According to GGA-PBEsol, tetragonal Mg₄CsP₂As (space group P4/mmm) has a mean atomic volume of 25.3 A^3/atom. At the GGA-PBEsol level, tetragonal Ag₄Si (space group I-42m) shows a mean atomic volume of 17.4 A^3/atom. According to LDA, cubic Pt₃NiSc₄Sb₄ (space group P-43m) has a mean atomic volume of 19.7 A^3/atom. As measured, PdSi (Pnma) has a volume of 14.65 Å³/atom (diffraction). According to MS2, tetragonal PdSi (space group P4/nmm) has a mean atomic volume of 14.0 A^3/atom. At the GGA-PBEsol level, rhombohedral PbK₂GeBr₆ (space group R3) (at 3 GPa) shows a mean atomic volume of 30.3 A^3/atom. At the GGA-PBEsol level, monoclinic Pt₄InHf₅ (space group C2/m) shows a mean atomic volume of 20.6 A^3/atom. According to optPBE-vdW, rhombohedral Al₃InPSb₃ (space group R3m) has a mean atomic volume of 29.5 A^3/atom. At the SevenNet-l3i5 (machine-learned potential) level, monoclinic Al₂In₂As₃Sb (space group Cm) shows a mean atomic volume of 28.2 A^3/atom.